{"formula": "Ba3S2Se", "sg": "#164", "xc": "MS-B86bl", "heat of formation [eV per atom]": -2.2}
{"formula": "B2 ZrRu", "xc": "hybrid DFT (HSE06)", "calculated band-gap energy [eV]": 0.0}
{"formula": "ordered Pt5Si0.5Ge0.5", "sg": "#2", "xc": "HSE12", "volume per atom [Å³/atom]": 15}
{"formula": "CuLaO2", "sg": "#194", "xc": "DFT (r2SCAN)", "heat of formation [eV per atom]": -2.5}
{"formula": "Mg2Ti3", "sg": "#166", "case": "-0.8% (0001) biaxial strain", "xc": "DFT (r2SCAN)", "remark": "without LO-TO splitting", "maximum zone-center phonon frequency (no LO-TO splitting) [cm-1]": 305}
{"formula": "CdZn2BeS4", "sg": "#111", "xc": "evGW@r2SCAN", "calculated band-gap energy [eV]": 4.0}
{"formula": "Zn5In2S8", "sg": "I-4m2", "xc": "DFT (r2SCAN)", "volume per atom [Å³/atom]": 22}
{"formula": "MoV2O8", "sg": "#35", "case": "+1% (001) biaxial strain", "xc": "DFT (r2SCAN)", "volume per atom [Å³/atom]": 13, "experiment": "unstrained MoV2O8 (Cmm2): volume 13.18 Å³/atom (diffraction)"}
{"formula": "laitakarite (Bi4Se3)", "sg": "#166", "xc": "GFN1-xTB (tight binding)", "volume per atom [Å³/atom]": 27, "experiment": "volume 30.08 Å³/atom (diffraction)"}
{"formula": "ordered CdSn0.5Si0.5P2", "sg": "#82", "xc": "mBEEF", "effective mass of electrons [m₀]": 0.14}
{"formula": "GaAuZr", "sg": "#186", "xc": "DFT (LDA)", "volume per atom [Å³/atom]": 18}
{"formula": "Ru2MoZr3Si3", "sg": "#38", "xc": "PET-OMat-S (machine-learned potential)", "remark": "without LO-TO splitting", "maximum zone-center phonon frequency (no LO-TO splitting) [cm-1]": 390}
{"formula": "YAu2Ge2", "sg": "I4/mmm", "xc": "hybrid DFT (HSE06)", "min. optical phonon freq. at Γ (imag. as negative) [cm-1]": 34.74}
{"formula": "NiTiSi", "sg": "#189", "xc": "r2SCAN+rVV10", "density of electronic states g(E) within roughly 0.2 eV on either side of the Fermi level [states/eV per atom]": 0.577}
{"formula": "YBaSe2F", "sg": "#123", "case": "-3% (001) biaxial strain", "xc": "QSGW", "calculated band-gap energy [eV]": 3.1}
{"formula": "Al3Ge", "sg": "#221", "xc": "DFT (r2SCAN)", "density of electronic states g(E) within roughly 0.2 eV on either side of the Fermi level [states/eV per atom]": 0.417, "direction-averaged Drude plasma frequency [eV]": 12.44, "product of resistivity and electron mean free path, averaged over directions [10⁻¹⁶ Ω m²]": 5.125}